Calculated properties

OFR2 gives TiRuAu2 (P4/mmm) a computed band-gap energy of 0.0 eV.
M06-SX predicts that W2Se3Te (P3m1) ((0001) in-plane biaxial strain of +1.5%) has a computed band-gap energy of 1.1 eV.
r2SCAN meta-GGA predicts that CsRb4F5 (C2/m) has a ⟨ε_∞⟩ of 2.095 and a directionally averaged long-wavelength refractive index of 1.447.
r2SCAN meta-GGA predicts that TiFe5 (F-43m) (at 5 GPa) (remark: doubtful) has a DOS near E_F (about ±0.2 eV) of 0.401 states/eV per atom, a spin polarisation of the electronic states near the Fermi level of -40.39 % and a largest local magnetic moment (spin contribution) of 3.095 μB.
DSH predicts that rhombohedral KNbO3 has a computed direct band gap of 5.663 eV.
WC predicts that Fe3PbSn2 (P6/mmm) (remark: not the ground state) has a DOS near E_F (about ±0.2 eV) of 0.733 states/eV per atom, a spin polarisation of the electronic states near the Fermi level of -19.16 % and a largest local magnetic moment (spin contribution) of 2.212 μB.
mBJ predicts that AgZnAsO4 (I-4) has an electron band mass of 0.49 m₀.
Stillinger-Weber (force field) predicts that Cd2Hg3STe4 (Cm) (ε_[010] = -0.8%, uniaxial) (remark: without LO-TO splitting) has a highest optical phonon frequency at Γ of 329 1/cm.
HISS predicts that La2GaTe (P4/mmm) (remark: without LO-TO splitting) has a highest optical phonon frequency at Γ of 159 1/cm.
HISS predicts that SiC (P3m1) (uniaxially strained by +3% along [11-20], zero transverse strain) has a computed band-gap energy of 2.9 eV. As measured, unstrained SiC (4H, P63mc) has a band gap of 3.1 eV (298 K).
rVV10 gives Ge2STe3 (Cm) ((001) in-plane biaxial strain of +0.8%) (remark: doubtful: a label or description may not fit the structure that was computed; without LO-TO splitting) a highest optical phonon frequency at Γ of 339 1/cm.
HSE06 hybrid DFT predicts that CsRbLi2BrCl3 (Cm) has an average bond length from Br to its 2 closest atoms of 2.534 Å and an average bond length from Cl to its 2 closest atoms of 2.411 Å.
HISS gives LiAgGa2S4 (I-42m) a computed band-gap energy of 3.2 eV.
PET-OMAD-S (machine-learned potential) gives CoSi2 (I4/mcm) (at p = 4.5 GPa) a cell volume per atom of 12 Å³/atom. Experimentally, CoSi2 (Fm-3m) at ambient pressure has a volume of 12.87 Å³/atom (diffraction).
AM05 predicts that InB3AsPSb2 (P1) (remark: doubtful: it includes the strain energy of another functional's geometry) has a mixing enthalpy with respect to C2 InB3P2Sb2 and C2 InB3As2Sb2 of 0.884 meV per atom.
PET-OMAD-S (machine-learned potential) predicts that TaNbCu3Al3 (P4mm) (+3% biaxial strain in the (001) plane) has an E(ε) − E(0) of 16.42 meV per atom and an average in-plane stress (σ_xx + σ_yy)/2 (tensile > 0) of 5.557 GPa.
PBEsol+DMFT gives MoIr7 (Fm-3m) a long-time d-shell moment in the paramagnet (maximum over sites) of 0.117 μB, a largest unscreened (instantaneous) d-shell local moment of 1.773 μB and a QP mass enhancement of 1.023.
PBEsol+SOC predicts that MnPtAg (I4mm) has a DOS near E_F (about ±0.2 eV) of 0.516 states/eV per atom, a largest local magnetic moment (spin contribution) of 3.663 μB and a maximum absolute local orbital moment of 0.040 μB.
BLYP predicts that Au2AgZn (P4/mmm) (at p = 9 GPa) (remark: doubtful: it relaxed to a cell whose proportions differ from the given one's by over 8%) has a DOS near E_F (about ±0.2 eV) of 0.271 states/eV per atom and an average Fermi velocity of 11.48 10⁵ m/s.
optB86b-vdW predicts that Hf4Al2CN (P-3m1) has a cell volume per atom of 16 Å³/atom.
PET-OMAD-S+D3(BJ) (machine-learned potential) gives Cu2CdSnSe3Te (Cm) a shear modulus (VRH average) of 18.63 GPa, a Young's modulus (Voigt–Reuss–Hill average) of 50.87 GPa, a Poisson's ratio from the Hill-averaged bulk and shear moduli of 0.365, a polycrystalline P-wave velocity of 3.780 km/s, a S-wave velocity of the polycrystalline material of 1.740 km/s and a θ_D from the mean sound velocity of 201.3 K.
HSE06 hybrid DFT gives MgAg2SnS4 (P-42m) a computed direct band gap of 1.631 eV.
HSE06 hybrid DFT gives Ge2SeTe (R3m) (+2% biaxial strain in the (0001) plane) a computed band-gap energy of 0.8 eV.
r2SCAN meta-GGA predicts that BaAgSb (P-6m2) has a shear modulus (VRH average) of 26.32 GPa, a Young's modulus (Voigt–Reuss–Hill average) of 65.74 GPa, an elastic tensor component C11 of 98.99 GPa, an elastic tensor component C12 of 36.45 GPa, an elastic tensor component C13 of 16.59 GPa and an elastic tensor component C33 of 67.86 GPa.
BEEF-vdW predicts that AgIn2 (Fm-3m) (with the lattice vectors of CuIn2) (remark: without LO-TO splitting) has a highest optical phonon frequency at Γ of 154 1/cm.
WC gives Au2NiIn (I-4m2) (on the lattice of Au2AgIn) a DOS near E_F (about ±0.2 eV) of 0.511 states/eV per atom, an average Fermi velocity of 6.326 10⁵ m/s and a largest local magnetic moment (spin contribution) of 0.000 μB.
r2SCAN+SOC predicts that Pd4CuAl3 (P4/mmm) has an enthalpy of formation of -0.8 eV per atom.
r2SCAN meta-GGA gives CuHg2GaTe4 (I-42m) an a-axis lattice constant of 6.255 Å, a unit cell dimension c of 12.76 Å, a volumetric mass density of 6.952 g/cc, a mean nearest-neighbor separation of 2.663 Å and an average bond length from Te to its 4 closest atoms of 2.730 Å.
r2SCAN+SOC predicts that ZnPtSn (F-43m) has an enthalpy of formation of -0.5 eV per atom.
MACE-MPA-0 (machine-learned potential) predicts that Cd5Zn3Se4Te4 (R3m) (remark: without LO-TO splitting) has a highest optical phonon frequency at Γ of 199 1/cm.
r2SCAN meta-GGA gives InGa2P2Sb (Cm) an a-axis lattice constant of 13.57 Å, a unit-cell parameter b of 4.115 Å, a unit cell dimension c of 5.842 Å, a volumetric mass density of 4.920 g/cc, a mean nearest-neighbor separation of 2.439 Å and an angle β between the conventional lattice vectors a and c of 115.1 °.
AM05 gives SrRuCuSi2 (I-4m2) an enthalpy of formation of -0.4 eV per atom.